Computed values

Q: What does GGA-PBE give for ordered NiGe0.5Si0.5 (100) (space group Pmn2_1) (slab thickness = 10.2 Å)?
A: The density of states within about 0.2 eV of the Fermi level is 0.401 states/eV per atom.

Task: estimate the PBE+SOC result for BeAu (space group P2_13).
Answer: density of states within about 0.2 eV of the Fermi level 0.242 states/eV per atom

Task: estimate the GGA-PBEsol result for MnCo3 (space group P4/mmm).
Answer: density of states within about 0.2 eV of the Fermi level 1.216 states/eV per atom, mean Fermi velocity 2.011 10⁵ m/s, spin polarisation near the Fermi level -24.77 % and largest spin moment on one atom 2.837 μB
In the lab, Co0.75Mn0.25 (alloy, Fm-3m) shows an ordered moment of 0.6 μB (for Co, average moment).

Q: What does GGA-PBEsol give for a (110)-oriented slab of Ni (with a thickness of about 7 Å)?
A: The density of states within about 0.2 eV of the Fermi level is 1.776 states/eV per atom, the spin polarisation near the Fermi level is -83.68 % and the largest spin moment on one atom is 0.799 μB.

Q: What does GGA-PBE give for TaCr3CN3 (11-20) (space group P3m1) (slab thickness = 5.5 Å) (remark: doubtful)?
A: The density of states within about 0.2 eV of the Fermi level is 0.807 states/eV per atom.

Task: estimate the GGA-PBE result for C14 Mg2Sr (10-10) (slab thickness = 11.1 Å).
Answer: density of states within about 0.2 eV of the Fermi level 0.901 states/eV per atom

Q: What does GGA-PBEsol give for ordered Ta0.5Nb0.5Se4 (100) (space group P422) (slab thickness = 17.7 Å)?
A: The density of states within about 0.2 eV of the Fermi level is 0.282 states/eV per atom.

Task: estimate the GGA-PBEsol result for ordered Zr0.6Ti0.4N (100) (space group C2/m) (slab thickness = 10.6 Å).
Answer: density of states within about 0.2 eV of the Fermi level 0.440 states/eV per atom

Q: What does r²SCAN give for ordered W0.6Mo0.4Si2 (010) (space group Fmmm) (slab thickness = 7.8 Å) (remark: doubtful)?
A: The density of states within about 0.2 eV of the Fermi level is 0.459 states/eV per atom.

Q: What does PBE+D3(BJ) give for Pb3GeSn2 (010) (space group Imm2) (slab thickness = 20.9 Å)?
A: The density of states within about 0.2 eV of the Fermi level is 0.271 states/eV per atom.

Task: estimate the AM05 result for PtGe2 (010) (space group Pnnm) (slab thickness = 15.5 Å).
Answer: density of states within about 0.2 eV of the Fermi level 0.442 states/eV per atom

Q: What does DFT-LDA give for MoNbSe4 (space group Cm)?
A: The density of states within about 0.2 eV of the Fermi level is 0.600 states/eV per atom.

Task: estimate the GGA-PBEsol result for NbZr2N3 (010) (space group Immm) (slab thickness = 6.8 Å) (remark: doubtful).
Answer: density of states within about 0.2 eV of the Fermi level 0.304 states/eV per atom

Q: What does r²SCAN+rVV10 give for a sheet of SbGaSe2Te (space group C2/m) (1 layer)?
A: The density of states within about 0.2 eV of the Fermi level is 0.280 states/eV per atom.

Q: What does r²SCAN give for rocksalt NbC (001) (slab thickness = 9.0 Å)?
A: The density of states within about 0.2 eV of the Fermi level is 0.352 states/eV per atom.

Q: What does GGA-PBE give for Al2Ba3Si2 (010) (space group Immm) (slab thickness = 5.0 Å)?
A: The density of states within about 0.2 eV of the Fermi level is 0.565 states/eV per atom.